cubic CsKAgSbCl$_{6}$ (F$\bar{4}$3m, no. 216) / r²SCAN (remark: doubtful: it includes the strain energy of another functional's geometry) / ΔE$_{f}$ -1.46 eV per atom
(100)-oriented orthorhombic Ga$_{3}$PBi$_{2}$ surface (Imm2, no. 44), 4.2 Å thin film / r2SCAN+SOC (remark: doubtful: it includes the strain energy of another functional's geometry) / specific surface energy 0.36 J m⁻²
orthorhombic Ge$_{2}$N$_{2}$O (Cmc2$_{1}$, no. 36) / r²SCAN / cell volume per atom 13.8 A^3/atom; vs measured: volume 13.68 Å³/atom (diffraction)
(100)-oriented pyrite-type PdSe$_{2}$ surface, 15.8 Å thin film / PW91 (remark: doubtful: it includes the strain energy of another functional's geometry) / specific surface energy 0.10 J m⁻²
hexagonal HfS$_{2}$ (P6$_{3}$/mmc, no. 194) / rev-vdW-DF2 / cell volume per atom 22.0 A^3/atom
PtCu2 (P21/m), (010) surface, 4.0 Å film / r²SCAN / DOS near E$_{F}$ (about ±0.2 eV) 0.647 states/eV per atom
tetragonal Nd$_{2}$CuO$_{4}$ (I4/mmm, no. 139) / GGA-PBEsol / unit-cell edge length a 3.892 Å / c lattice constant 11.75 Å / density ρ 7.765 g/cm³ / mean distance to the closest neighbouring atom 2.146 Å / closest atom–atom distance 1.946 Å; vs measured: a = 3.942, c = 12.12 Å (tetragonal), density 7.3 g/cm³ (tetragonal)
(11$\bar{2}$0)-oriented trigonal GeSi$_{2}$C$_{2}$Sn surface (P3m1, no. 156), 3.5 Å thin film / GGA-PBE / ionization potential 4.89 eV
Si2N2O (Cmc21), (010) surface, 8.3 Å film / r²SCAN (remark: doubtful: it includes the strain energy of another functional's geometry) / specific surface energy 2.28 J m⁻²
Ge5Si3 (P3m1) / r²SCAN / computed energy gap 0.61 eV
orthorhombic MgZn$_{2}$O$_{3}$ (Cmc2$_{1}$, no. 36) / HSE06@PBE / computed maximum bandgap in the neighbourhood of the Fermi energy 3.457 eV / computed E$_{LUMO}$ − E$_{HOMO}$ 3.457 eV; vs measured: MgZn2O3 (alloy, P63mc): band gap 3.99 eV (film, optical transmission)
HfTeSe, freestanding sheet / MACE-MPA-0 (machine-learned potential) (remark: doubtful: the cell and its end members may not have kept one structure) / mixing energy relative to isostructural HfSe$_{2}$ and HfTe$_{2}$ sheets 4.756 meV atom⁻¹
tetragonal YC$_{2}$ (I4/mmm, no. 139), Ca$_\text{Y}$, 1 out of 8 / r²SCAN / unit-cell edge length a 3.692 Å / c lattice constant 6.201 Å / mean dopant–neighbour distance over the 10 closest atoms 2.677 Å / relative change in mean atomic volume 1.105 %
6H-SiC, N$_\text{C}$ (site 3 of 3), 4.17% N doping / GGA-PBEsol (remark: doubtful) / total magnetic moment per cell 0.304 μB / maximum local spin moment 0.016 μB
orthorhombic HfZrTi$_{2}$O$_{8}$ (Cmm2, no. 35), P$_\text{O}$ (site 2 of 4), 12.5% P doping / PBE0 / computed E$_{LUMO}$ − E$_{HOMO}$ 1.761 eV / total magnetic moment per cell 1 μB / maximum local spin moment 0.352 μB
CuPt-ordered In$_{2}$PAs / r²SCAN / unit-cell edge length a 4.244 Å / c lattice constant 20.81 Å
orthorhombic Ga$_{3}$AlP$_{4}$ (Amm2, no. 38), neutral Vac$_\text{P}$ (next to 1 Al and 3 Ga), 32-atom simulation cell, with respect to the elemental phases / GGA-PBE / energy of formation 3.50 eV
(10$\bar{1}$0)-oriented trigonal Pt$_{2}$Al$_{3}$ surface (P$\bar{3}$m1, no. 164), 14.6 Å thin film / GGA-PBEsol / work function Φ 4.70 eV
CaMgSi$_{2}$O$_{6}$ diopside / DFT-LDA (remark: doubtful) / harmonic mean of the directional hole effective masses 2.028 m_e
monoclinic Ga2S3 (Cc), (010) surface, 9.8 Å film / GGA-PBE / electron affinity 4.43 eV
graphite (C) (P6$_{3}$/mmc, no. 194), freestanding sheet, N = 3 layers / rev-vdW-DF2 / energy of cleavage 0.40 J m⁻²
antifluorite Li$_{2}$O / GGA-PBEsol / cell volume per atom 8.0 A^3/atom; vs measured: volume 8.23 Å³/atom (diffraction)
(010)-oriented orthorhombic SnGe surface (Imm2, no. 44), 19.7 Å thick hydrogen-passivated film / GGA-PBE / DOS near E$_{F}$ (about ±0.2 eV) 0.018 states/eV per atom / excess energy per unit surface area vs. the bulk and free H$_{2}$ molecules 0.413 J m⁻²
trigonal WSeS (P$\bar{3}$m1, no. 164), freestanding sheet, N = 2 layers / PBE+D3(BJ) / mean distance to the closest neighbouring atom 2.454 Å / thickness excluding van der Waals radii 9.577 Å / average spacing between adjacent layers 6.374 Å